Computed values

Cd₂Bi (Fmmm)
functional: DFT (PBE)
remark: doubtful
volume: 26.5 Å³/atom

GeSi₇ (Cmm2), pressure: 3 GPa
functional: hybrid DFT (HSE06)
computed band gap: 0.76 eV

CoNiSi₄ (C2/m), +1% isotropic strain within the (001) plane
functional: DFT (LDA)
remark: doubtful: the average over energy may be far from the value at the Fermi level itself, and can even change the other way
density of states within about 0.4 eV of the Fermi level: 0.185 states/eV per atom

NbW₃S₈ (P-6m2), uniaxially strained by +1% along [0001]
functional: DFT (PBEsol)
density of states within about 0.4 eV of the Fermi level: 0.187 states/eV per atom

Hg₂ZnS₃ (P3m1)
functional: DFT (PBE)
remark: without LO-TO splitting
highest zone-center phonon: 300 cm-1

B2 CoFe (Pm-3m), uniaxially strained by -1% along [110]
functional: RPBE
density of states within about 0.2 eV of the Fermi level: 0.602 states/eV per atom
mean Fermi velocity: 3.893 10⁵ m/s
spin polarisation near the Fermi level: -50.30 %
largest spin moment on one atom: 2.883 μB
energy relative to the unstrained cell: 0.622 meV/atom
uniaxial stress, positive in tension: -2.107 GPa
expt.: unstrained CoFe (Pm-3m): ordered moment = 2.9 μB (for Fe)

LaSnAlTiO₆ (F-43m)
functional: DFT (PBE)
remark: without LO-TO splitting
highest zone-center phonon: 777 cm-1

CoAgCu₃ (Imm2)
functional: MACE-MPA-0 (machine-learned potential)
lowest optical phonon at the zone centre (negative if imaginary): 82.57 cm⁻¹

SnGe₃Se₄ (C2/m), -1% isotropic strain within the (001) plane
functional: RPBE
computed band gap: 0.00 eV

GeSiO4 (P63mc)
functional: DFT (r2SCAN)
lattice constant a: 5.420 Å
lattice constant c: 8.842 Å
density: 2.432 g/cm³
mean distance to the nearest neighbour: 1.622 Å

VOCl (Pmmn), +1.5% isotropic strain within the (001) plane
functional: rVV10
magnetic moment: 0.67 μB/atom

body-centered cubic Li
functional: revPBE
density of states within about 0.2 eV of the Fermi level: 0.476 states/eV per atom
mean Fermi velocity: 8.508 10⁵ m/s
Drude plasma energy (mean over directions): 6.691 eV
resistivity times mean free path, ρλ (mean over directions): 9.608 10⁻¹⁶ Ω m²
expt.: plasma energy = 6.4 eV (by fitting optical data)

InAlS₃ (P6₃/mmc)
functional: DFT (PBE)
volume: 21.1 Å³/atom

TiGeO₄ (Cmmm)
functional: PET-OMAD-S (machine-learned potential)
volume: 9.9 Å³/atom

Pb2NiNb2O8 (P21/m)
functional: PBE+U
lattice constant a: 7.713 Å
lattice constant b: 6.730 Å
lattice constant c: 9.016 Å
β of the conventional cell: 108.9 °

fluorite-type PtGa₂ (Fm-3m), +1.6% (001) biaxial strain, out-of-plane dimension fixed
functional: SevenNet-0 (machine-learned potential)
remark: without LO-TO splitting
highest zone-center phonon: 128 cm-1

NiAs-type MoN (P6₃/mmc), uniaxially strained by +1.2% along [0001]
functional: DFT (PBE)
volume: 10.1 Å³/atom
expt.: unstrained MoN (P63mc): volume = 10.01 Å³/atom (diffraction)

HfPdTe₂S₂ (P2/m)
functional: DFT (r2SCAN)
density of states within about 0.2 eV of the Fermi level: 0.228 states/eV per atom

InLiO (P4/mmm)
functional: AM05
density of states within about 0.2 eV of the Fermi level: 0.154 states/eV per atom

TlCdVO₄ (Cmcm)
functional: PBE+U
magnetic moment: 0.00 μB/atom

W₂ZrN₃ (Immm)
functional: DFT (PBE)
remark: doubtful: it includes the strain energy of another functional's geometry
formation energy: -0.60 eV/atom

t-LaNbO₄, +1% isotropic strain within the (001) plane
functional: DFT (PBE)
remark: without LO-TO splitting
highest zone-center phonon: 777 cm-1
expt.: unstrained LaNbO4 (monoclinic fergusonite, C2/c): highest zone-centre phonon = 803.4 cm⁻¹ (powder, 300 K, Raman spectroscopy)

NbSi₄C₅ (I-4m2)
functional: DFT (PBEsol)
density: 3.979 g/cm³
mean distance to the nearest neighbour: 1.913 Å
lattice constant a: 3.120 Å
lattice constant c: 22.75 Å
mean distance from the Nb site to its 4 nearest neighbours: 2.070 Å

VNbC2 (P4/mmm)
functional: DFT (PBE)
bulk modulus: 296 GPa